Computed values

Li2HfWO6 [No. 83]; HSE06@PBE; calculated band gap: 3.88 eV
K2AuPCl6 [No. 225]; rev-vdW-DF2; density of states within about 0.2 eV of the Fermi level: 0.097 states/eV per atom
Ag2TaNbO6 [No. 38]; DFT (LDA); hole mass (harmonic mean over directions): 1.024 m_e
GaAl2N3 [No. 156]; DFT-PBE; mean electron mass: 0.23 electron masses
SnGe3Se2Te2 [Pm]; rev-vdW-DF2; lattice constant a: 4.496 Å; lattice constant b: 4.125 Å; lattice constant c: 11.54 Å; density: 5.819 g/cm³; mean distance to the nearest neighbour: 2.711 Å; β of the conventional cell: 90.76 °
AgCuS (silver copper sulfide) [No. 129], (100) in-plane biaxial strain of +1.2%; DFT-PBEsol; energy relative to the unstrained cell: 1.513 meV/atom; mean in-plane stress, positive in tension: 1.364 GPa
Be2TaVB2 [No. 187]; MACE-MPA-0 (machine-learned potential); volume: 9.2 Å³ per atom
Si5CGe4 [I-4m2]; DFT-PBE; density of states within about 0.2 eV of the Fermi level: 0.069 states/eV per atom
La2Y3LuO9 [No. 8]; SevenNet-0 (machine-learned potential); lowest optical phonon at the zone centre (negative if imaginary): 59.60 cm⁻¹
Ta2NbCN2 [Cm], Cm order with 67% unlike pairs; DFT-PBE; energy of formation: -0.88 eV per atom
Hf2Zr3VN6 [C2], +1.5% uniaxial strain along [010]; DFT-r2SCAN; longest distance from Hf to its first shell of neighbours: 2.252 Å; mean transverse strain: -0.414 %
Ga4As3Sb [No. 8]; RPBE+D3; calculated band gap: 0.00 eV [measured: GaAs0.75Sb0.25 (alloy, F-43m): band gap = 1.08 eV (film, 300 K, photoemission)]
ScAuGe [No. 186], at 10 GPa; TPSS; volume: 17.2 Å³ per atom [measured: ScAuGe (P63mc) at ambient pressure: volume = 18.34 Å³/atom (diffraction)]
GaB5N4P2 [No. 38]; GFN1-xTB (tight binding); lowest optical phonon at the zone centre (negative if imaginary): -247.5 cm⁻¹
TaW7 [C2/m], -0.75% biaxial strain in the (001) plane; DFT-PBE; density of states within about 0.2 eV of the Fermi level: 0.386 states/eV per atom; energy relative to the unstrained cell: 2.985 meV/atom; mean in-plane stress, positive in tension: -3.756 GPa
SbAlSe2Te, atomically thin sheet, cell parameters taken from SbScSe2Te; DFT-HSE06; calculated band gap: 1.16 eV